Computed values

| compound | space group | system | theory | result | measured |
|---|---|---|---|---|---|
| hexagonal indium gallium oxide In₂Ga₄O₉ | P6₃/mcm, #193 | - | r2SCAN | bulk modulus K 204 GPa | - |
| monoclinic rubidium lithium aluminum fluoride RbLiAlF₅ | C2/c, #15 | - | HSE06 | theoretical lowest direct bandgap 9.58 eV | - |
| Li2B4O7 | I41cd | - | HSE06 | theoretical VBM–CBM gap 7.8 eV | optical gap = 7.3 eV (absorption edge) |
| MnRhSn | P63/mmc | - | r2SCAN | average volume per atom 17 A^3/atom | - |
| orthorhombic lithium beryllium selenide Li₂BeSe₂ | Ibam, #72 | bands: hse06, direction: fastest, kelvin: 300, field: 100, length: 50 | ensemble Monte Carlo (on r²SCAN's valleys corrected by HSE06) | peak electron drift velocity 0.91 10⁷ cm/s; electric field to reach 90% of the maximum electron drift velocity 380 kV/cm; percentage fall in electron velocity from its maximum on doubling the field 14 %; electron drift velocity at 100 kV/cm 0.38 10⁷ cm/s; average energy per electron in an electric field of 100 kV/cm 0.055 eV; transient electron drift velocity averaged over the initial 50 nm at 100 kV/cm 0.37 10⁷ cm/s | - |
| tetragonal magnesium technetium boride MgTc₂B₂ | P4/mbm, #127 | - | r2SCAN | magnetic moment per atom 0.0 μB per atom | - |
| hexagonal potassium niobium telluride KNbTe₂ | P6₃/mmc, #194 | - | HSE06 | theoretical VBM–CBM gap 0.9 eV | - |
| triclinic copper nickel fluoride CuNi₈F₂₄ | P1, #1 | - | r2SCAN | average volume per atom 11 A^3/atom | - |
| rocksalt LaN | Fm3̄m, #225 | - | r2SCAN | formation energy -1.5 eV/atom | formation enthalpy = -316.9 kJ/mol (powder, 298 K, oxide melt solution calorimetry) |
| monoclinic O₂₀Ta₂Ti₃V₄W | Cm, #8 | - | Meep, on r²SCAN+U with the gap of HSE06 | wire-grid extinction ratio (ER) at λ = 193 nm 37.2 dB; pass-axis transmittance of the wire grid at 193 nm 25 % | - |
| Sc2AlSi2 | P4/mbm | (310) surface | PBEsol | surface energy 1.5 J/m² | - |
| Sr2Ru3O8 | C2/m | - | r2SCAN | shear modulus μ 30 GPa; E-modulus 85 GPa | - |
| orthorhombic calcium indium oxide Ca₂In₂O₅ | Pnma, #62 | - | r2SCAN | average volume per atom 14 A^3/atom | - |
| O1-NiO₂ | P3̄m1, #164 | - | r²SCAN+U+rVV10 | magnetic moment per atom 0.0 μB per atom | - |
| orthorhombic yttrium manganese iron oxide YMnFeO₅ | Pbam, #55 | - | r²SCAN+U | magnetic moment per atom 0.2 μB per atom | - |
| rhombohedral ordered Rb₁.₅K₀.₅LiFeF₆ | R3m, #160 | (101̄4) slab | r2SCAN | surface energy 0.5 J/m² | - |
| rhombohedral Ge₄Li₃MoNb₃Ru₄ | R3m, #160 | without spin polarization | HSE06 | theoretical lowest direct bandgap 0.66 eV; calculated density 8.39 g cm⁻³ | - |
| orthorhombic Co₂F₂O₃Te | Pnma, #62 | - | HSE06 | phonon mean free path at which the normalized cumulative κL reaches 0.5 (BTE with HSE06, T = 300 K) 21.3 nm; Γ_4ph/Γ_total of heat-carrying modes (300 K, BTE, HSE06) 5.7 % | - |
| cubic magnesium telluride MgTe | F4̄3m, #216 | temperature: 600, bands: hse06, carriers: electrons, doping: 19 | strained cells' levels (r²SCAN, without spin-orbit coupling) | deformation potential constant E1 for electrons 3.4 eV | - |
| rhombohedral intermetallic Ba₂Ag₁₇ | R3̄m, #166 | - | r²SCAN+rVV10 | calculated density 9.11 g cm⁻³; energy relative to competing phases 1 meV/atom; cohesion energy 3.15 eV/atom; Fermi-level density of states 0.22 per eV per atom | - |
| trigonal magnesium zinc oxide MgZn₂O₃ | P3m1, #156 | temperature: 300 | Boltzmann equation in PET-MAD, on a structure that the potential relaxed and DFT didn't | mean lattice thermal conductivity κL at 300 K (BTE, machine learning potential) 32.31 W/m·K; lattice contribution to the thermal conductivity at 300 K, maximum over all directions (Boltzmann transport, machine-learnt potential) 38.95 W/m·K; phonon thermal conductivity κph in the direction where it is lowest, from the Boltzmann equation with an ML potential at 300 K 19.04 W/m·K; highest-to-lowest directional ratio of lattice thermal conductivity κl at 300 K obtained by solving the BTE with a machine learning potential (MLP) 2.05; MLIP-BTE average κ_lat at 300 K with no isotope scattering 35.39 W/m·K; MLIP-BTE average phonon linewidth normalized by frequency at 300 K 0.71 % | - |
| Ag4Mn3O8 | P4132 | - | r2SCAN | average volume per atom 12 A^3/atom | - |
| hexagonal O₂Se | P6₃/m, #176 | (112̄0) slab | r²SCAN+rVV10 | surface energy 0.3 J/m² | - |
| ClGa₃Ge₃Na₄O₁₂ sodalite | - | - | HSE06 | theoretical lowest direct bandgap 5.46 eV | - |
| monoclinic magnesium hafnium vanadium oxide Mg₁₂HfV₄O₁₈ | P2/m, #10 | - | r²SCAN+U | formation energy -2.9 eV/atom | - |
| monoclinic ordered ZnSnAs₁.₅P₀.₅ | C2, #5 | - | r²SCAN+rVV10 | formation energy -0.3 eV/atom | - |
| orthorhombic ordered Mg₀.₅Hg₀.₅Sb₂ | F222, #22 | - | r²SCAN+rVV10 | calculated density 6.33 g cm⁻³; energy relative to competing phases 72 meV/atom; cohesion energy 2.34 eV/atom | - |
| tetragonal lithium copper vanadium sulfide Li₂CuVS₄ | P4̄2m, #111 | temperature: 300 | HSE06 | κL,c (300 K, BTE, HSE06) 10.10 W/m·K | - |
| FeIr3O6 | R3 | - | Meep, on r²SCAN+U with the gap of HSE06 | wire-grid extinction ratio (ER) at λ = 365 nm 24.0 dB; pass-axis transmittance of the wire grid at 365 nm 68 % | - |
| rhombohedral intermetallic Nb₉AuIn | R3m, #160 | - | PBEsol | bulk modulus K 177 GPa | - |
| rhombohedral CdI₂Sb₂ | R3̄m, #166 | temperature: 900, bands: hse06, carriers: electrons, doping: 19 | strained cells' levels (r²SCAN, without spin-orbit coupling) | deformation potential constant E1 for electrons 1.6 eV | - |
| hexagonal intermetallic Hf₂Zr₃Ga₃ | P6₃/mcm, #193 | - | r2SCAN | Allen-Dynes logarithmic average frequency ωln calculated with the r2SCAN functional 10.9 meV; r2SCAN London penetration depth λL in the clean limit 114 nm; ξ0 (clean limit, r2SCAN) 37 nm; r2SCAN superconducting gap anisotropy on the Fermi surface 32 %; λ⟨ω²⟩ (r2SCAN) 137 meV² | - |